In2NAs (space group R3m), under biaxial strain of +1.6% in the (0001) plane
functional: DFT (PBE)
average volume per atom: 23 Å^3/atom

MgScGaO4 (space group R3m), +3% strain applied along the [0001] axis
functional: PET-OMat-S (machine-learned potential)
average volume per atom: 12 Å^3/atom

α-Si3N4 (space group P31c), -2.4% biaxial strain in the (0001) plane
functional: DFT (PBEsol)
average volume per atom: 10 Å^3/atom
experiment: unstrained Si3N4 (P31c): volume 10.49 Å³/atom (diffraction)

NbMo3S4Se4 (space group P3m1), under biaxial strain of +4.5% in the (0001) plane
functional: GFN1-xTB (tight binding)
remark: doubtful: it relaxed to a cell whose proportions differ from the given one's by over 8%
average volume per atom: 20 Å^3/atom

Li4Rh2CdPb (space group R3m)
functional: DFT (PBEsol)
average volume per atom: 15 Å^3/atom

Ti2AgCu3 (space group P3m1)
functional: SevenNet-0 (machine-learned potential)
average volume per atom: 15 Å^3/atom

SrGeO3 (space group R32), at 20 gigapascals
functional: rigid-ion Morse (force field)
average volume per atom: 11 Å^3/atom
experiment: SrGeO3 (C2/c) at ambient pressure: volume 15.91 Å³/atom (293 K, diffraction)

Cd4S3Se (space group Amm2), +1.5% uniaxial strain along [010]
functional: DFT (PBE)
average volume per atom: 27 Å^3/atom

2H-Ag, under biaxial strain of +0.75% in the (11-20) plane
functional: DFT (r2SCAN)
average volume per atom: 18 Å^3/atom
experiment: unstrained Ag (P63/mmc): volume 17.81 Å³/atom (diffraction)

orthorhombic W2C, +2.4% strain applied along the [001] axis
functional: DFT (PBEsol)
average volume per atom: 12 Å^3/atom

SnGeC3 (space group R3m)
functional: DFT (PBEsol)
average volume per atom: 12 Å^3/atom

CsNaNiF6 (space group F-43m)
functional: DFT (PBE)
average volume per atom: 18 Å^3/atom

SrHfO3 (space group R3m)
functional: WC
average volume per atom: 14 Å^3/atom

CsLuSn2O6 (space group Amm2), at 1.5 gigapascals
functional: DFT (r2SCAN)
average volume per atom: 14 Å^3/atom

zinc-blende AlAs (space group F-43m)
functional: PBE+D3
average volume per atom: 23 Å^3/atom
experiment: volume 22.67 Å³/atom (diffraction)

ordered Sc0.8In0.2N (space group Immm), +1.2% strain applied along the [001] axis
functional: DFT (LDA)
average volume per atom: 11 Å^3/atom

AgLuS2 (space group R-3m)
functional: revTPSS
average volume per atom: 19 Å^3/atom

Sr2SeSO2 (space group R3m)
functional: SevenNet-l3i5 (machine-learned potential)
average volume per atom: 24 Å^3/atom

B2 AuZn (space group Pm-3m), -1% biaxial strain in the (001) plane
functional: PET-MAD-S 1.6 (machine-learned potential)
average volume per atom: 16 Å^3/atom
experiment: unstrained AuZn (Pm-3m): volume 15.58 Å³/atom (diffraction)

Cs2NaInCl6 (space group Fm-3m)
functional: LAK
average volume per atom: 29 Å^3/atom

TaAs2 (space group I4/mmm)
functional: PET-MAD-S 1.6 (machine-learned potential)
average volume per atom: 17 Å^3/atom

GeZrO4 (space group R-3m)
functional: SevenNet-0+D3(BJ) (machine-learned potential)
average volume per atom: 10 Å^3/atom
experiment: GeZrO4 (I41/a): volume 10.41 Å³/atom (diffraction)

Ta4WZrC6 (space group P3m1)
functional: PET-OMAD-S (machine-learned potential)
average volume per atom: 11 Å^3/atom

PbTiN2 (space group P4/nmm), under biaxial strain of -3.6% in the (100) plane
functional: DFT (PBEsol)
average volume per atom: 14 Å^3/atom